DFT results

According to evGW@r2SCAN, Ga2AlN3 (I-4m2) (at a pressure of 5 GPa) has a calculated energy gap of 4.62 eV. In the lab, Ga2AlN3 (alloy, P63mc) shows a band gap of 4.09 eV (film, photoluminescence peak).
At the vdW-DF3-opt1 level, Ba2AuSb (P4/mmm) shows a calculated energy gap of 0.00 eV.
According to GGA-PBEsol, Lu3HfPd4 (Cm) (+1.6% uniaxial strain along [001], other dimensions held) has a calculated energy gap of 0.00 eV.
At the GGA-PBEsol level, NaZnSeH (R-3m) ((11-20) plane strained biaxially by -0.75%) shows a calculated energy gap of 2.05 eV.
According to HSEsol, Cu2ZnSnO4 (C2/m) has a calculated energy gap of 1.76 eV.
According to HSE, Lu2S (P4/nmm) has a calculated energy gap of 0.00 eV.
At the TPSSh level, Rb2AcYS4 (P2/m) (in the Rb2AcYSe4 lattice) shows a calculated energy gap of 3.46 eV.
According to GW (G0W0 from r2SCAN), BaTiF6 (R-3m) (uniaxial [11-20] strain of -1.2%) has a calculated energy gap of 8.50 eV.
At the HSE level, Sc6Ga2C (Fm-3m) (in the Sc6Ga2O lattice) shows a calculated energy gap of 0.00 eV.
At the DD-PBE0 level, NbVO5 (Ama2) shows a calculated energy gap of 4.65 eV.
According to r²SCAN, ScAgS2 (P-421m) has a calculated energy gap of 0.96 eV.
According to GGA-PBEsol, CsSiTe3 (P-1) has a calculated energy gap of 1.12 eV.
At the DD-RSH-CAM level, Mg2Al3InSe8 (R-3m) shows a calculated energy gap of 2.35 eV.
At the SCAN+rVV10 level, In2Ga4P3As3 (P3m1) shows a calculated energy gap of 0.37 eV.
According to HSE, TaGe (P-6m2) has a calculated energy gap of 0.00 eV.
According to GGA-PBEsol, Mn2B (I4/mcm) ((100) plane strained biaxially by -1%) has a calculated energy gap of 0.00 eV. Experiment gives unstrained Mn2B (phase not stated) a band gap of 0 eV (a metal, no gap).